Co4C2AsCl (P-6m2)
functional: GGA-PBEsol
density of states within about 0.2 eV of the Fermi level: 0.468 states/eV per atom

Hf2CoNi2Si4 (Imm2, No. 44), pressurized to 12 GPa
functional: revPBE
density of states within about 0.2 eV of the Fermi level: 0.451 states/eV per atom

HfTa2NbSi4 (Pmm2, No. 25)
functional: DFT-LDA
density of states within about 0.2 eV of the Fermi level: 0.441 states/eV per atom

HfTiSi4 (Amm2), +1.5% biaxial strain in the (001) plane
functional: GGA-PBE
density of states within about 0.2 eV of the Fermi level: 0.261 states/eV per atom
energy relative to the unstrained cell: 6.128 meV/atom
mean in-plane stress, positive in tension: 4.288 GPa

face-centered cubic palladium
functional: WC
density of states within about 0.2 eV of the Fermi level: 2.266 states/eV per atom
mean Fermi velocity: 2.761 10⁵ m/s
Drude plasma energy (mean over directions): 7.026 eV
resistivity times mean free path, ρλ (mean over directions): 4.310 10⁻¹⁶ Ω m²
lab value: plasma energy 5.67 eV (from infrared Drude fit, optical)

Si3C2Ge (P3m1), at 4 GPa
functional: r²SCAN
density of states within about 0.2 eV of the Fermi level: 0.230 states/eV per atom

WP2 (Cmc21), +1.2% uniaxial strain along [100]
functional: DFT-LDA
density of states within about 0.2 eV of the Fermi level: 0.185 states/eV per atom
energy relative to the unstrained cell: 1.775 meV/atom
uniaxial stress, positive in tension: 3.542 GPa

Cs2InBiCl6 (P4/mmm, No. 123), under +4.5% shear between [110] and [001]
functional: r²SCAN
remark: doubtful
density of states within about 0.2 eV of the Fermi level: 0.163 states/eV per atom

W4Cr (R-3m)
functional: GGA-PBE
density of states within about 0.2 eV of the Fermi level: 0.545 states/eV per atom

CdAl4 (R-3m, No. 166), ε_[11-20] = -1%, uniaxial
functional: GGA-PBEsol
density of states within about 0.2 eV of the Fermi level: 0.425 states/eV per atom
energy relative to the unstrained cell: 0.210 meV/atom
uniaxial stress, positive in tension: -0.415 GPa

TaVF (Cm, No. 8)
functional: GGA-PBEsol
density of states within about 0.2 eV of the Fermi level: 0.512 states/eV per atom
mean Fermi velocity: 3.750 10⁵ m/s

MnCo (Pm-3m, No. 221), (111) biaxial strain, ε = +3%
functional: GGA-PBEsol
density of states within about 0.2 eV of the Fermi level: 0.919 states/eV per atom
mean Fermi velocity: 2.934 10⁵ m/s
spin polarisation near the Fermi level: 81.85 %
largest spin moment on one atom: 2.802 μB
energy relative to the unstrained cell: 26.62 meV/atom
mean in-plane stress, positive in tension: 12.45 GPa

TiW (Pm-3m, No. 221), under uniaxial strain of +2.4% in the [111] direction, other dimensions fixed
functional: GGA-PBE
density of states within about 0.2 eV of the Fermi level: 1.737 states/eV per atom
mean Fermi velocity: 4.290 10⁵ m/s
energy relative to the unstrained cell: 6.969 meV/atom
uniaxial stress, positive in tension: 6.099 GPa

half-Heusler NiMnSb, ε_[001] = -1.2%, uniaxial
functional: GGA-PBEsol
density of states within about 0.2 eV of the Fermi level: 0.247 states/eV per atom
mean Fermi velocity: 8.003 10⁵ m/s
spin polarisation near the Fermi level: 91.89 %
largest spin moment on one atom: 3.517 μB
energy relative to the unstrained cell: 0.989 meV/atom
uniaxial stress, positive in tension: -1.577 GPa
lab value: unstrained NiMnSb (F-43m): ordered moment 3.85 μB (for Mn, XMCD sum rules)

fluorite-type PtSn2
functional: GGA-PBEsol
density of states within about 0.2 eV of the Fermi level: 0.345 states/eV per atom
shear modulus (Hill average): 26.91 GPa
Young's modulus (Hill average): 74.46 GPa
elastic constant C11: 149.9 GPa
elastic constant C12: 84.67 GPa
elastic constant C44: 23.67 GPa

VTa2NbN4 (P3m1, No. 156), pressurized to 4.5 GPa
functional: r²SCAN+rVV10
density of states within about 0.2 eV of the Fermi level: 0.300 states/eV per atom

Zr2CN (P4/mmm, No. 123), (100) biaxial strain, ε = -1.5%
functional: PBEsol+SOC
density of states within about 0.2 eV of the Fermi level: 0.249 states/eV per atom
mean Fermi velocity: 8.081 10⁵ m/s

IrMoO5 (Amm2, No. 38), -2.4% biaxial strain parallel to (001), zero out-of-plane strain
functional: LAK
density of states within about 0.2 eV of the Fermi level: 0.222 states/eV per atom

antifluorite dimagnesium plumbide, (001) biaxial strain, ε = +1.5%
functional: r²SCAN
remark: doubtful: the k-mesh, or the interpolation on it, may be too coarse
density of states within about 0.2 eV of the Fermi level: 0.031 states/eV per atom

Ru3Co2Al5 (C2/m, No. 12)
functional: GGA-PBEsol
density of states within about 0.2 eV of the Fermi level: 0.636 states/eV per atom

CoAg (P3m1, No. 156), treated as non-magnetic
functional: DFT-LDA
density of states within about 0.2 eV of the Fermi level: 1.879 states/eV per atom
mean Fermi velocity: 1.636 10⁵ m/s

RhAuPb4 (I422), +1% biaxial strain in the (001) plane
functional: GGA-PBE
density of states within about 0.2 eV of the Fermi level: 0.556 states/eV per atom
energy relative to the unstrained cell: 1.452 meV/atom
mean in-plane stress, positive in tension: 1.026 GPa

iron monoarsenide (Pnma, No. 62), constrained to the FeP lattice
functional: GGA-PBE
remark: doubtful
density of states within about 0.2 eV of the Fermi level: 0.274 states/eV per atom

TiCuAl2 (P4/mmm)
functional: WC
density of states within about 0.2 eV of the Fermi level: 0.452 states/eV per atom
mean Fermi velocity: 4.599 10⁵ m/s

PbSi3C3Sn (P3m1, No. 156), +1.6% biaxial strain parallel to (0001), zero out-of-plane strain
functional: r²SCAN+rVV10
remark: doubtful: the k-mesh, or the interpolation on it, may be too coarse
density of states within about 0.2 eV of the Fermi level: 0.191 states/eV per atom

Ti6InAlC2 (P4/mmm, No. 123), under +2.25% shear between [001] and [100]
functional: GGA-PBE
density of states within about 0.2 eV of the Fermi level: 0.626 states/eV per atom

ZrNbTi2Si4 (Pmm2, No. 25)
functional: revTPSS
density of states within about 0.2 eV of the Fermi level: 0.590 states/eV per atom

AgNiCu2 (P4mm, No. 99), constrained to the CoNiCu2 lattice
functional: MS2
remark: doubtful
density of states within about 0.2 eV of the Fermi level: 0.421 states/eV per atom

Ti2SiGe (Immm, No. 71)
functional: vdW-DF-cx
density of states within about 0.2 eV of the Fermi level: 0.619 states/eV per atom
mean Fermi velocity: 3.420 10⁵ m/s

PtPd2NiGe4 (Pm, No. 6), -2.25% biaxial strain parallel to (001), zero out-of-plane strain
functional: RPBE
density of states within about 0.2 eV of the Fermi level: 0.326 states/eV per atom

WMoN2 (P-3m1, No. 164), +2% biaxial strain parallel to (0001), zero out-of-plane strain
functional: WC
density of states within about 0.2 eV of the Fermi level: 0.447 states/eV per atom
mean Fermi velocity: 7.143 10⁵ m/s

ZrMnNi2 (Pm), on the lattice of ZrTiNi2
functional: AM05
density of states within about 0.2 eV of the Fermi level: 0.815 states/eV per atom
mean Fermi velocity: 2.490 10⁵ m/s
spin polarisation near the Fermi level: -11.56 %
largest spin moment on one atom: 3.579 μB